With r2SCAN+rVV10, we obtain for Ba4As2I (space group R-3m) an interlayer sliding barrier of 2.18 meV/Å^2 and an interlayer sliding barrier (at the harder gap if there are two) of 2.18 meV/Å^2.
Calculations on SrPbGeO4(010) surface (space group P212121) with r2SCAN yield an ionization potential (IP) of 6.2 eV.
Calculations on Hf3ZrO (space group Cm) with r2SCAN yield a cell volume per atom of 19 Å³/atom.
Calculations on AgHg2GaS4 (space group I-42m) with r2SCAN yield a shallow-donor binding energy in the hydrogenic effective-mass approximation of 4.2 meV, an effective Bohr radius of a hydrogenic donor of 99.0 Å and a static permittivity ε_s in the screened Coulomb potential of a point charge of 17.5.
With r2SCAN, we obtain for an interstitial carbon atom (C_i) in Mn4Ni15Ga (space group P4/mmm) a binding energy of a single interstitial C atom of -0.34 eV, a volume occupied by a single inserted C atom of 7.7 Å^3 and a net cell magnetic moment change ΔM for one added C atom of -1.08 μ_B.
Calculations on PrNi2Ga3 (space group Cmcm) with r2SCAN yield a density ρ of 7.88 g cm⁻³, an energy above the convex hull of competing phases of -15 meV atom⁻¹ and a N(E_F) of 0.48 per eV per atom.
With a hydrogen-like model (on r2SCAN+rVV10's band mass), we obtain for an interstitial aluminum atom (Al_i) in diindium pentatelluride(I) (space group Cc) (remark: a hydrogen-like estimate) a donor ionisation energy E_C − E_D calculated with HSE06 of 0.01 eV.
Calculations on NaAgAl2Se4 (space group I-4) with DD-r2SCANH with spin-orbit coupling yield a DD-r2SCANH minimum direct gap minus fundamental gap of 0.07 eV.
Calculations on Sr2Ag2Al(110) surface (space group Fdd2) with PBEsol yield a surface energy of 0.7 J/m^2.
With r2SCAN+rVV10, we obtain for corundum-type In2O3 (space group R-3c) a bulk elastic modulus of 181 GPa. Experimentally, it has a bulk modulus of 176 GPa (powder, room-temperature X-ray diffraction in a diamond anvil cell).
With r2SCAN, we obtain for MoZn5 (space group Cmmm) a shear modulus of 67 GPa and an elastic modulus (E) of 172 GPa.
With r2SCAN+rVV10, we obtain for Nd2N (space group R-3m) a shear modulus of 20 GPa and an elastic modulus (E) of 54 GPa.
With r2SCAN, we obtain for YSc2SbTe3(001) surface (space group P21/m) (remark: on (001), O next to Sc and Y, H to Te and Y) a dissociation barrier of adsorbed H2O (r2SCAN) of 0.87 eV.
With the study of adsorption in HSE06 (starting from r2SCAN's structures), we obtain for the (100) surface of LiNi4Ge2 (space group P42/mnm) an E_ad of H using HSE06 of -0.77 eV, a HSE06 adsorption energy of CH3 of 0.34 eV and a difference in adsorption energy (H minus CH3) at the HSE06 level of -1.12 eV.
With r2SCAN+U, we obtain for manganese molybdate(010) surface (space group P-1) an ionization potential (IP) of 5.9 eV.
With r2SCAN, we obtain for CeRuRh(100) surface (space group Imma) an electron work function of 3.3 eV.
With r2SCAN+U, we obtain for MgTi(PO4)2 (space group Pmc21) a formation energy from the elements of -2.8 eV atom⁻¹.
Calculations on TlBa3I7 (space group Cmcm) with r2SCAN+rVV10 yield a density ρ of 4.57 g cm⁻³, an energy above the convex hull of competing phases of 89 meV atom⁻¹ and a crystal binding energy relative to isolated atoms of 3.50 eV atom⁻¹.
Calculations on Sc4V23NiGe24(001) surface (space group C2) (no spin) with PBEsol yield a surface energy of 2.0 J/m^2.
Calculations on ordered Mg0.25Cd0.75S (space group Pmn21) with HSE06+D3 yield a net magnetization of 0.0 μB per atom.
Calculations on SrBi2O4 (space group C2/m) with HSE06 yield a theoretical minimum vertical gap between the valence and conduction bands of 3.84 eV and a theoretical E_g^SOC of 3.58 eV.
Calculations on CaPd4Al8 (space group I4/mmm) with r2SCAN+rVV10 yield a formation energy from the elements of -0.7 eV atom⁻¹.
With r2SCAN, we obtain for inverse Heusler Mn2RuSi (space group F-43m) a maximum atomic magnetic moment μ_max of 3.28 μ_B, a saturation magnetization of 0.48 T and a modulus of the electron spin polarization P(E_F) of 100 %.
Calculations on iron diboride (space group Pnma) with r2SCAN+rVV10 yield a cell volume per atom of 7 Å³/atom. In experiments on FeB2 (P6/mmm), the volume is 8.12 Å³/atom (diffraction).